When CaBi2O6 (space group P4_2/mnm, #136) (calculated at 600 K) is calculated with r²SCAN, the cubic forces at classical thermal displacements percent of harmonic is 24, the four phonon percent of heat carrying phonons scattering is 17 and the tunnelling percent of conductivity is 11. When CuGa2AsTe2 (space group I-4m2, #119) is calculated with r2SCAN+rVV10, the thermal expansion at 300 K (a) is 6.8 ppm/K, the thermal expansion at 300 K (b) is 6.8 ppm/K and the thermal expansion at 300 K (c) is 10.3 ppm/K. We ran r²SCAN on Mg4RuIrGe2 (space group P-6m2, #187) and found that its phonon energy below which half of the resistivity at 77 K lies is 8.8 meV. We ran r2SCAN with spin–orbit coupling on n-type carriers in 3R-molybdenum(IV) selenide (remark: The undoped crystal's own electrons and holes change the coefficient by 10 μV/K or more up to 10¹⁸ per cm³ at 900 K, and the second set's often at heavier doping and lower temperature too. Those values hang on the gap, and on giving electrons and holes the same relaxation time. r2SCAN usually makes a gap too narrow. HSE06 gives these bands a gap of 1.37 eV) and found that its highest power factor over relaxation time (300 K) is 30 ×10¹⁰ W/(m K² s), its highest power factor over relaxation time (600 K) is 73 ×10¹⁰ W/(m K² s) and its highest power factor over relaxation time (900 K) is 100 ×10¹⁰ W/(m K² s). We ran r2SCAN+U on CaMg30VO32 (space group P4/mmm, #123) (calculated at 600 K) and found that its lattice thermal conductivity (a) is 14 W/(m K), its lattice thermal conductivity (b) is 14 W/(m K) and its lattice thermal conductivity (c) is 14 W/(m K). We ran r²SCAN on Ca2PtRhO6 (space group C2/m, #12) and found that its rms displacement along one axis at 0 K (Ca) is 0.046 Å, its rms displacement along one axis at 0 K (Pt) is 0.024 Å, its rms displacement along one axis at 0 K (Rh) is 0.029 Å and its rms displacement along one axis at 0 K (O) is 0.052 Å. We ran r2SCAN+rVV10 and r2SCAN on Tl2ZnI4 (space group P2_1, #4) (remark: signs depend on the cell's orientation) and found that its piezoelectric stress coefficient (e14) is 0.02 C/m², its piezoelectric stress coefficient (e16) is 0.03 C/m², its piezoelectric stress coefficient (e21) is -0.05 C/m², its piezoelectric stress coefficient (e22) is -0.31 C/m², its piezoelectric stress coefficient (e23) is -0.02 C/m² and its piezoelectric stress coefficient (e25) is 0.02 C/m². We ran r²SCAN on alpha-PbO2-type zinc(II) fluoride and found that its mean phonon frequency (Zn) is 189 cm-1 and its mean phonon frequency (F) is 292 cm-1. When holes in CaSn5Te6 (space group C2/m) is calculated with r2SCAN with spin–orbit coupling (remark: The undoped crystal's own electrons and holes change the coefficient by 10 μV/K or more up to 10¹⁸ per cm³ at 600 K and up to 10¹⁹ at 900 K, and the second set's often at heavier doping and lower temperature too. Those values hang on the gap, and on giving electrons and holes the same relaxation time. r2SCAN usually makes a gap too narrow. HSE06 gives these bands a gap of 0.51 eV), the highest power factor over relaxation time (300 K) is 13 ×10¹⁰ W/(m K² s), the highest power factor over relaxation time (600 K) is 40 ×10¹⁰ W/(m K² s) and the highest power factor over relaxation time (900 K) is 66 ×10¹⁰ W/(m K² s). When SrCo2(PO4)2 (space group P-1, #2) (calculated at 600 K) is calculated with r2SCAN+U, the frequency below which heat is carried in 100 nm grains (50%) is 46 cm-1 and the frequency below which heat is carried in 100 nm grains (90%) is 142 cm-1. We ran r2SCAN with spin–orbit coupling on Zn2In2S5 (space group P6_3mc, #186) (remark: The undoped crystal's own electrons and holes change the coefficient by 10 μV/K or more up to 10¹⁹ per cm³ at 600 K and up to 10¹⁹ at 900 K, and the second set's often at heavier doping and lower temperature too. Those values, of which some even have their sign reversed, hang on the gap, and on giving electrons and holes the same relaxation time. r2SCAN usually makes a gap too narrow. HSE06 gives these bands a gap of 0.85 eV) and found that its undoped carriers of each sign (300 K) is 7.3e+15 per cm³, its undoped carriers of each sign (600 K) is 7.7e+17 per cm³ and its undoped carriers of each sign (900 K) is 4.6e+18 per cm³. When Ti2AlC (space group R-3m) is calculated with r²SCAN, the resistivity rise at 300 K is 0.44 % per K, the resistivity at 77 K is 1.0 μΩ cm, the resistivity of 8nm wire along best of three axes at 300 K is 19 μΩ cm, the current weighted mean free path at 300 K is 13 nm, the Drude lifetime at 300 K is 24 fs and the electronic thermal conductivity by Wiedemann Franz at 300 K is 51 W/(m K). We ran r²SCAN on Mg2VSbO6 (space group R3, #146) and found that its mean on site force constant (Mg) is 174 N/m, its mean on site force constant (V) is 296 N/m, its mean on site force constant (Sb) is 572 N/m and its mean on site force constant (O) is 217 N/m. When CsNdCdTe3 (space group Cmcm, #63) (calculated at 300 K) is calculated with r2SCAN+rVV10, the lattice thermal conductivity within one 100 nm grain (a) is 1.1 W/(m K), the lattice thermal conductivity within one 100 nm grain (b) is 0.33 W/(m K) and the lattice thermal conductivity within one 100 nm grain (c) is 0.78 W/(m K). We ran r²SCAN on Rb2Tl2PdO6 (space group C2/m, #12) (calculated at 600 K) and found that its lattice thermal conductivity is 1.4 W/(m K), its isotopically pure lattice thermal conductivity is 1.4 W/(m K), its lattice thermal conductivity in 100 nm grains is 1.2 W/(m K), its lattice thermal diffusivity is 0.62 mm²/s, its isochoric heat capacity is 2.34 MJ/(m³ K) and its heat capacity weighted anharmonic linewidth percent of frequency is 5.2. We ran r²SCAN on disodium carbonate (space group C2/m, #12) and found that its volume is 11 Å³ per atom. Experimentally, it has a volume of 11.52 Å³/atom (diffraction). We ran r²SCAN on Al5O3N3 (space group Pmm2, #25) and found that its rms displacement at 298 K (N, a) is 0.060 Å, its rms displacement at 298 K (N, b) is 0.064 Å and its rms displacement at 298 K (N, c) is 0.063 Å. We ran r²SCAN on orthorhombic-I zirconium(IV) oxide and found that its highest polar longitudinal frequency is 787 cm-1. Measurements on ZrO2 (fluorite, Fm-3m) find a zone-centre LO phonon of 680 cm⁻¹. We ran r²SCAN on ZrMoP (space group P-62m, #189) and found that its resistivity rise at 300 K is 0.39 % per K, its resistivity at 77 K is 5.6 μΩ cm, its resistivity of 8nm wire along best of three axes at 300 K is 51 μΩ cm, its current weighted mean free path at 300 K is 6.0 nm, its Drude lifetime at 300 K is 16 fs and its electronic thermal conductivity by Wiedemann Franz at 300 K is 14 W/(m K). We ran r2SCAN+rVV10 and r2SCAN on chalcopyrite lithium selenoindate (space group I-42d, #122) (remark: signs depend on the cell's orientation) and found that its piezoelectric strain coefficient (d14) is 6.7 pC/N and its piezoelectric strain coefficient (d36) is 9.2 pC/N. When SrLaMo2O8 (space group I-4) is calculated with r2SCAN+U and HSE06, the static permittivity is 13. We ran r2SCAN+rVV10 on MgMnIn4Se8 (space group R3m, #160) (calculated at 600 K) and found that its lattice thermal conductivity (a) is 1.5 W/(m K), its lattice thermal conductivity (b) is 1.5 W/(m K) and its lattice thermal conductivity (c) is 1.5 W/(m K). We ran r²SCAN on ilmenite-type zinc tin trioxide and found that its Frohlich binding (hole) is 284 meV and its Frohlich binding (electron) is 72 meV. We ran r²SCAN on Ca3Ti2O7 (space group Imm2, #44) (remark: signs depend on the cell's orientation) and found that its electrons' part of the Pockels coefficient (r33) is -0.74 pm/V, its electrons' part of the Pockels coefficient (r51) is -0.57 pm/V, its electrons' part of the Pockels coefficient (r23) is -0.72 pm/V, its electrons' part of the Pockels coefficient (r13) is -0.55 pm/V and its electrons' part of the Pockels coefficient (r42) is -0.73 pm/V.